Simulation summary

Ge7Si3 [R3m], -2% [11-20] uniaxial strain / PBEsol / lattice parameter c 48.54 angstrom / crystal density 4.556 g cm⁻³ / nearest-neighbor distance averaged over all atoms 2.399 angstrom / minimum first-shell distance around Ge 2.393 angstrom / d_max from Ge to its first coordination shell 2.454 angstrom / ⟨ε⊥⟩ 0.394 %
MgLa2WO6 [R-3], +1.2% biaxial strain in the (11-20) plane / r2SCAN / lattice parameter c 13.03 angstrom / crystal density 7.656 g cm⁻³ / nearest-neighbor distance averaged over all atoms 2.106 angstrom / minimum first-shell distance around Mg 2.062 angstrom / d_max from Mg to its first coordination shell 2.086 angstrom / out-of-plane strain normal to (11-20) -1.019 %
Ti2CN [P4/mmm], under biaxial strain of +1.5% in the (100) plane / PBE / lattice parameter c 4.353 angstrom / crystal density 5.014 g cm⁻³ / nearest-neighbor distance averaged over all atoms 2.152 angstrom / minimum first-shell distance around Ti 2.152 angstrom / d_max from Ti to its first coordination shell 2.176 angstrom / out-of-plane strain normal to (100) -0.783 %
CsSnI2Br perovskite [P4/mmm], -0.75% [100] uniaxial strain / PBEsol / lattice parameter c 5.756 angstrom / crystal density 4.452 g cm⁻³ / nearest-neighbor distance averaged over all atoms 3.224 angstrom / minimum first-shell distance around Br 2.878 angstrom / d_max from Br to its first coordination shell 2.878 angstrom / ⟨ε⊥⟩ 0.065 %
lead metastannate [P4mm] / PBEsol (remark: doubtful) / lattice parameter c 4.123 angstrom
Zn4SSe2Te [I-4], +0.75% uniaxial strain along [100] / PBE / lattice parameter c 11.50 angstrom / crystal density 4.982 g cm⁻³ / nearest-neighbor distance averaged over all atoms 2.450 angstrom / minimum first-shell distance around Te 2.627 angstrom / d_max from Te to its first coordination shell 2.628 angstrom / ⟨ε⊥⟩ -0.268 %
anatase (titanium(IV) oxide), under biaxial strain of +1.6% in the (100) plane / r2SCAN / lattice parameter c 9.743 angstrom / crystal density 3.786 g cm⁻³ / nearest-neighbor distance averaged over all atoms 1.938 angstrom / minimum first-shell distance around O 1.924 angstrom / d_max from O to its first coordination shell 2.034 angstrom / out-of-plane strain normal to (100) -1.283 %; vs measured: unstrained TiO2 (anatase, I41/amd): a = 3.785, c = 9.513 Å (powder, diffraction database), density 3.9 g/cm³ (theoretical density)
tetragonal lead(II) titanate, -1.2% [100] uniaxial strain / PBE / lattice parameter c 4.805 angstrom / crystal density 7.160 g cm⁻³ / nearest-neighbor distance averaged over all atoms 1.991 angstrom / minimum first-shell distance around O 1.748 angstrom / d_max from O to its first coordination shell 1.997 angstrom / ⟨ε⊥⟩ 0.620 %; vs measured: unstrained PbTiO3 (perovskite, P4mm): density 8.014 g/cm³ (from unit-cell volume); unstrained PbTiO3 (tetragonal, P4mm): a = 3.904, c = 4.151 Å
LaH2F [P6/mmm], +1.6% [11-20] uniaxial strain / PBEsol / lattice parameter c 4.608 angstrom / crystal density 3.842 g cm⁻³ / nearest-neighbor distance averaged over all atoms 2.330 angstrom / minimum first-shell distance around La 2.304 angstrom / d_max from La to its first coordination shell 2.409 angstrom / ⟨ε⊥⟩ -0.244 %
MgCd2S3 [P63mc], -1% biaxial strain in the (10-10) plane / r2SCAN / lattice parameter c 19.84 angstrom / crystal density 3.936 g cm⁻³ / nearest-neighbor distance averaged over all atoms 2.489 angstrom / minimum first-shell distance around S 2.439 angstrom / d_max from S to its first coordination shell 2.544 angstrom / out-of-plane strain normal to (10-10) 1.119 %
lead cadmium telluride (PbCdTe2) [R-3m], under biaxial strain of +0.5% in the (11-20) plane / PBEsol / lattice parameter c 21.54 angstrom / crystal density 7.955 g cm⁻³ / nearest-neighbor distance averaged over all atoms 3.056 angstrom / minimum first-shell distance around Te 3.007 angstrom / d_max from Te to its first coordination shell 3.210 angstrom / out-of-plane strain normal to (11-20) -0.486 %
intermetallic Au2SnBi [P-6m2] / PBEsol (remark: doubtful) / lattice parameter c 5.562 angstrom
high quartz (silicon(IV) oxide), under biaxial strain of +2% in the (10-10) plane / r2SCAN / lattice parameter c 5.655 angstrom / crystal density 2.388 g cm⁻³ / nearest-neighbor distance averaged over all atoms 1.616 angstrom / minimum first-shell distance around Si 1.614 angstrom / d_max from Si to its first coordination shell 1.622 angstrom / out-of-plane strain normal to (10-10) -2.074 %; vs measured: unstrained SiO2 (β-quartz, P6222): a = 4.997, c = 5.458 Å (high-temperature phase, listed with 575 C), density 2.53 g/cm³
tetragonal BaTiO3 [P4mm], -1% biaxial strain in the (100) plane / r2SCAN / lattice parameter c 4.072 angstrom / crystal density 6.045 g cm⁻³ / nearest-neighbor distance averaged over all atoms 2.083 angstrom / minimum first-shell distance around O 1.830 angstrom / d_max from O to its first coordination shell 2.005 angstrom / out-of-plane strain normal to (100) 0.687 %; vs measured: unstrained BaTiO3 (P4mm): density 6.04 g/cm³; unstrained BaTiO3 (tetragonal perovskite, P4mm): a = 3.98, c = 4.01 Å (298 K)
indium gallium antimonide (In2GaSb3) [P3m1], under biaxial strain of +4.5% in the (10-10) plane / PBEsol / lattice parameter c 11.58 angstrom / crystal density 5.336 g cm⁻³ / nearest-neighbor distance averaged over all atoms 2.774 angstrom / minimum first-shell distance around Sb 2.724 angstrom / d_max from Sb to its first coordination shell 2.909 angstrom / out-of-plane strain normal to (10-10) -3.256 %
Li6TeO6 [R-3] / PBE (remark: doubtful) / lattice parameter c 13.66 angstrom / avg. NN distance at the Te site (6 neighbors) 1.957 angstrom; vs measured: a = 7.92, c = 6.964 Å (diffraction)
hafnium titanium vanadium nitride (HfTiVN3) [P3m1], under biaxial strain of +0.8% in the (10-10) plane / r2SCAN / lattice parameter c 7.394 angstrom / crystal density 8.785 g cm⁻³ / nearest-neighbor distance averaged over all atoms 2.134 angstrom / minimum first-shell distance around V 2.101 angstrom / d_max from V to its first coordination shell 2.153 angstrom / out-of-plane strain normal to (10-10) -0.557 %
zirconium nitride (Zr3N2) [R-3c], under biaxial strain of -0.5% in the (10-10) plane / r2SCAN / lattice parameter c 15.63 angstrom / crystal density 6.970 g cm⁻³ / nearest-neighbor distance averaged over all atoms 2.256 angstrom / minimum first-shell distance around Zr 2.254 angstrom / d_max from Zr to its first coordination shell 2.305 angstrom
Zr2Nb3C2N3 [I4mm], under biaxial strain of +1.5% in the (100) plane / PBE / lattice parameter c 23.11 angstrom / crystal density 7.403 g cm⁻³ / nearest-neighbor distance averaged over all atoms 2.238 angstrom / minimum first-shell distance around C 2.198 angstrom / d_max from C to its first coordination shell 2.372 angstrom / out-of-plane strain normal to (100) -1.018 %
Ni2STe [P-6m2] / PBE (remark: doubtful) / lattice parameter c 5.263 angstrom
dinickel boride [I4/mcm], under biaxial strain of +1% in the (100) plane / PBE / lattice parameter c 4.308 angstrom / crystal density 7.976 g cm⁻³ / nearest-neighbor distance averaged over all atoms 2.131 angstrom / minimum first-shell distance around Ni 2.131 angstrom / d_max from Ni to its first coordination shell 2.754 angstrom; vs measured: unstrained Ni2B (CuAl2 type, I4/mcm): a = 4.99, c = 4.244 Å; unstrained Ni2B (I4/mcm): density 8.03 g/cm³ (X-ray)
Ta2V3CN4 [P3m1], under biaxial strain of -2.4% in the (10-10) plane / PBE / lattice parameter c 13.41 angstrom / crystal density 10.26 g cm⁻³ / nearest-neighbor distance averaged over all atoms 2.087 angstrom / minimum first-shell distance around V 2.052 angstrom / d_max from V to its first coordination shell 2.133 angstrom / out-of-plane strain normal to (10-10) 1.403 %
diindium trisulfide [R-3m], -1% [1-100] uniaxial strain / PBE+D3(BJ) / lattice parameter c 26.44 angstrom / crystal density 4.917 g cm⁻³ / nearest-neighbor distance averaged over all atoms 2.572 angstrom / minimum first-shell distance around In 2.515 angstrom / d_max from In to its first coordination shell 2.834 angstrom / ⟨ε⊥⟩ 0.317 %; vs measured: unstrained In2S3 (I41/amd): density 4.63 g/cm³
strontium titanium ruthenium oxide (Sr2TiRuO6) [P4/mmm], -3% [100] uniaxial strain / PBE / lattice parameter c 3.917 angstrom / crystal density 5.769 g cm⁻³ / nearest-neighbor distance averaged over all atoms 2.105 angstrom / minimum first-shell distance around O 1.946 angstrom / d_max from O to its first coordination shell 1.984 angstrom / ⟨ε⊥⟩ 0.859 %
lithium hafnium oxide (Li8HfO6) [R-3], under biaxial strain of -1.2% in the (11-20) plane / PBEsol / lattice parameter c 15.17 angstrom / crystal density 4.241 g cm⁻³ / nearest-neighbor distance averaged over all atoms 1.914 angstrom / minimum first-shell distance around O 1.856 angstrom / d_max from O to its first coordination shell 2.430 angstrom / out-of-plane strain normal to (11-20) 0.839 %
rhombohedral perovskite rubidium germanium triiodide, under biaxial strain of +1.5% in the (10-10) plane / PBEsol / lattice parameter c 10.25 angstrom / crystal density 4.463 g cm⁻³ / out-of-plane strain normal to (10-10) -0.979 %
Mg6S5Se [P3m1], under biaxial strain of -1% in the (10-10) plane / PBEsol / lattice parameter c 19.45 angstrom / crystal density 2.328 g cm⁻³ / nearest-neighbor distance averaged over all atoms 2.445 angstrom / minimum first-shell distance around Se 2.515 angstrom / d_max from Se to its first coordination shell 2.562 angstrom / out-of-plane strain normal to (10-10) 1.090 %
copper zinc oxide (Cu2ZnO4) [I4_1/amd] / PBEsol (remark: doubtful) / lattice parameter c 10.48 angstrom
lead hafnium titanium oxide (Pb3HfTi2O9) [P4mm] / PBE (remark: doubtful) / lattice parameter c 13.99 angstrom
aluminum lutetium oxide (AlLuO3) [P3m1] / PBEsol (remark: doubtful) / lattice parameter c 6.273 angstrom
MgZnSi2As4 [I-4], -3.6% uniaxial strain along [110] / r2SCAN / lattice parameter c 11.10 angstrom / crystal density 4.192 g cm⁻³ / nearest-neighbor distance averaged over all atoms 2.386 angstrom / minimum first-shell distance around Si 2.349 angstrom / d_max from Si to its first coordination shell 2.370 angstrom / ⟨ε⊥⟩ 0.994 %
RbCuMnS2 [I-4m2], +1% biaxial strain in the (100) plane / PBEsol / lattice parameter c 13.56 angstrom / crystal density 4.345 g cm⁻³ / nearest-neighbor distance averaged over all atoms 2.570 angstrom / minimum first-shell distance around Cu 2.355 angstrom / d_max from Cu to its first coordination shell 2.367 angstrom / out-of-plane strain normal to (100) -0.471 %